Simulation summary

Compound  Space group  Method  Result  measured
Ni2MnGa  No. 12  r2SCAN  formation energy per atom -0.39 eV/atom  Ni2MnGa (Fm-3m): formation enthalpy = -119 kJ/mol (give or take 0.04, by high-temperature direct reaction calorimetry)
LaScZn2Al2  No. 164  r2SCAN  La-site V_zz -7.52 ×10²¹ V/m²; (V_xx − V_yy)/V_zz at the La site 0.00; magnitude of C_Q(La) 37.5 MHz; highest NQR transition frequency for La 8.03 MHz; Sc-site V_zz -1.49 ×10²¹ V/m²; (V_xx − V_yy)/V_zz at the Sc site 0.00  -
Cs2Rb2ZnAs2  R-3m  r2SCAN+rVV10  shortest Zn–As bond length 2.28 Å; shortest Cs–As bond length 3.62 Å; shortest Rb–As bond length 3.62 Å  -
YAu3  No. 59  r2SCAN  N(E_F) with SOC 0.32 per eV per atom  -
RhHfTe4  P2/m  r2SCAN+rVV10  mean imaginary part of the interband dielectric function from 800 to 2500 nm 11  -
Ag5AuZn6  No. 71  r2SCAN  colour parameter L* 84; color coordinate a* 7; color parameter b* 7; C*_ab 10  -
Ca2GeS4  No. 4  r2SCAN shifted to the HSE06 gap  long-wavelength refractive index 2.23; high-frequency dielectric constant 4.99; n at 589 nm 2.32; long-wavelength Δn 0.040; 589 nm birefringence 0.043; constringence 19  -
Ba2EuCmO6  No. 225  r2SCAN  magnitude of the spin contribution to the europium magnetic moment in the presence of SOC 5.81 Bohr magnetons; Cm-site μ_spin magnitude (incl. SO coupling) 4.89 Bohr magnetons; magnitude of the spin contribution to the oxygen magnetic moment in the presence of SOC 0.13 Bohr magnetons; total spin moment (SOC included) 10.85 μB per formula unit  -
PtVS4  No. 1  r2SCAN+rVV10  bandgap pressure coefficient α_P -87.3 meV/GPa; calculated V(dE_g/dV) 2.87 eV; calculated a_V (lowest direct gap) 3.10 eV; logarithmic volume derivative of the magnetic moment 0.21; bulk modulus (K) 32.9 GPa  -
C14H11Cl2N  No. 4  r2SCAN+rVV10  energy offset between the first and second valence bands 0.00 eV  -
LiUVO6  No. 2  r2SCAN  hole effective mass at 24° from [11−1] 2.7 mₑ; hole effective mass at 17° from [1−10] 3.1 mₑ; hole effective mass at 2° from [011] 7.2 mₑ  -
Y2RhIrGa  No. 44  r2SCAN  DOS at E_F 0.50 per eV per atom  -